DFT results

SiGe3 (P-4m2), +1.2% biaxial strain in the (001) plane
functional: SevenNet-l3i5 (machine-learned potential)
remark: without LO-TO splitting
maximum zone-center phonon frequency (no LO-TO splitting): 331 cm⁻¹

SiCO<sub>4</sub> (C222<sub>1</sub>)
functional: LDA
calculated E<sub>g</sub> (direct): 6.100 eV

ordered SnSSe<sub>0.5</sub>Te<sub>0.5</sub> (P3m1)
functional: LDA
incompressibility: 39 GPa

Dy2O2Te (I4/mmm)
functional: MS2
calculated band-gap energy: 0.00 eV

ordered Mo<sub>0.25</sub>W<sub>0.75</sub>S<sub>2</sub> (Imm2), -1% isotropic strain within the (010) plane
functional: r²SCAN+rVV10
average volume per atom: 17.8 Å3/atom

LaMgKTeO<sub>6</sub> (F-43m)
functional: PET-OMAD-S+D3(BJ) (machine-learned potential)
lowest optical-branch frequency at the BZ center (negative for an imaginary mode): -209.2 cm⁻¹

TaSiC<sub>2</sub> (P3m1)
functional: PBE
D<sub>calc</sub>: 7.796 g/cc
average nearest-neighbour interatomic distance: 1.970 Å
cell parameter a: 3.240 Å
cell parameter along the c axis: 16.38 Å
average distance from the Ta site to its 4 nearest neighbors: 2.070 Å

ordered Cd<sub>0.8</sub>Hg<sub>0.2</sub>S (Imm2), +2% isotropic strain within the (001) plane
functional: PET-MAD-S 1.6+D3(BJ) (machine-learned potential)
remark: without LO-TO splitting
maximum zone-center phonon frequency (no LO-TO splitting): 291 cm⁻¹

V<sub>2</sub>La<sub>2</sub>O<sub>9</sub> (C2/m), under an applied pressure of 7.5 GPa
functional: PBEsol
average volume per atom: 12.4 Å3/atom

InScNP (P3m1), +1.5% biaxial strain in the (0001) plane
functional: PBE
average volume per atom: 20.2 Å3/atom

PbSnSr<sub>2</sub>O<sub>6</sub> (P4/mmm)
functional: optB88-vdW
remark: doubtful: it includes the strain energy of another functional's geometry
formation energy from the elements: -2.18 eV per atom

Al<sub>2</sub>BiLaO<sub>6</sub> (I-42m), keeping the LaYAl<sub>2</sub>O<sub>6</sub> lattice
functional: PBEsol
average nearest-neighbour interatomic distance: 1.997 Å
average distance from the Bi site to its 8 nearest neighbors: 2.533 Å

ordered Hf<sub>0.5</sub>Ti<sub>0.5</sub>O<sub>2</sub> (P4/mmm)
functional: PBE
calculated E<sub>g</sub> (direct): 1.432 eV

NiCeSrO<sub>4</sub> (I4mm)
functional: PBE
average volume per atom: 13.1 Å3/atom

ordered MnS<sub>0.5</sub>Se<sub>0.5</sub> (P-6m2)
functional: SevenNet-l3i5 (machine-learned potential)
remark: doubtful: it relaxed to a cell whose proportions differ from the given one's by over 8%
VRH shear modulus G: 35.36 GPa
E<sub>Hill</sub>: 87.93 GPa
Poisson's ratio from the Hill-averaged bulk and shear moduli: 0.243
aggregate compressional wave velocity V<sub>P</sub>: 4.528 km s⁻¹
aggregate shear-wave velocity V<sub>S</sub>: 2.638 km s⁻¹
Debye temperature (elastic): 332.1 K

SnSi<sub>11</sub> (Cm), (001) biaxial strain, ε<sub>∥</sub> = +3%, ε<sub>⊥</sub> = 0
functional: PBEsol
average nearest-neighbour interatomic distance: 2.406 Å
shortest bond length from Sn to its first coordination sphere: 2.541 Å
longest Sn–X distance (X = first-shell neighbor): 2.605 Å

cassiterite (SnO<sub>2</sub>), TiO2 (rutile) type input geometry
functional: PBEsol
cell parameter a: 4.769 Å
cell parameter along the c axis: 3.212 Å
D<sub>calc</sub>: 6.851 g/cc
average nearest-neighbour interatomic distance: 2.066 Å
shortest interatomic distance involving Sn: 2.066 Å
experimental value: a = 4.738, c = 3.187 Å (tetragonal), density 7 g/cm³ (tetragonal)

Fe<sub>2</sub>Ni (C2/m)
functional: MEAM (force field)
remark: doubtful: it relaxed to a cell whose proportions differ from the given one's by over 8%
Debye temperature (elastic): 393.1 K
experimental value: Fe2Ni (alloy, Fm-3m): Debye temperature 372.7 K (from elastic constants, from ultrasonic elastic constants at 298 K)

Sn<sub>2</sub>PbBaO<sub>6</sub> (P4/mmm)
functional: r2SCAN
remark: doubtful
harmonic mean of the directional hole effective masses: 1.447 m0

wurtzite CdTe, +1% isotropic strain within the (0001) plane
functional: r²SCAN+rVV10
harmonic mean of the directional hole effective masses: 0.212 m0
experimental value: unstrained CdTe (F-43m): hole mass 0.72 mₑ (of the heavy hole)

SnCdO2 (P4mm)
functional: mBJ
calculated E<sub>g</sub> (direct): 1.704 eV

Ni<sub>2</sub>Pt<sub>3</sub>PdFe<sub>2</sub> (Cmmm)
functional: PBEsol
density of states within about 0.2 eV of the Fermi energy: 0.912 states/eV per atom
spin polarization P close to the Fermi level: -53.65 %
largest on-site spin moment: 3.108 μB

ordered In<sub>0.75</sub>Ga<sub>0.25</sub>Se<sub>0.75</sub>S<sub>0.25</sub> (P3m1)
functional: PET-OMAD-S+D3(BJ) (machine-learned potential)
average volume per atom: 25.6 Å3/atom

ordered CdSe<sub>0.25</sub>S<sub>0.25</sub>Te<sub>0.5</sub> (P4/mmm)
functional: r2SCAN
average volume per atom: 25.0 Å3/atom

CdMg<sub>2</sub>PAs (P3m1), +1.2% isotropic strain within the (0001) plane
functional: SevenNet-l3i5 (machine-learned potential)
strain energy: 2.010 meV atom⁻¹
half-trace of the in-plane stress tensor (compression negative): 1.232 GPa

delafossite TaCuN<sub>2</sub>
functional: PET-OMat-S (machine-learned potential)
average volume per atom: 12.6 Å3/atom
experimental value: volume 12.38 Å³/atom (293 K, diffraction)

YLa<sub>3</sub>O<sub>6</sub> (P3m1), under uniaxial strain of -3% in the [1-100] direction
functional: LAK
remark: doubtful
electron band mass: 1.33 m0

ordered Ga<sub>0.25</sub>Al<sub>0.75</sub>N (P-43m), +0.8% isotropic strain within the (001) plane
functional: PBEsol
remark: without LO-TO splitting
maximum zone-center phonon frequency (no LO-TO splitting): 699 cm⁻¹

tetragonal Ni<sub>2</sub>BaAs<sub>2</sub> (I4/mmm), under uniaxial strain of +1.2% in the [110] direction
functional: PBE
density of states within about 0.2 eV of the Fermi energy: 0.739 states/eV per atom

Ti4VCN4 (R3m), +0.75% biaxial strain in the (0001) plane
functional: PBE
calculated band-gap energy: 0.00 eV

Bi<sub>2</sub>CrS<sub>2</sub>Te<sub>2</sub>, nanosheet
functional: HSE06
largest on-site spin moment: 3.904 μB

Co<sub>3</sub>Ru (R-3m), -1% isotropic strain within the (0001) plane
functional: PBEsol
magnetic moment: 1.01 μB per atom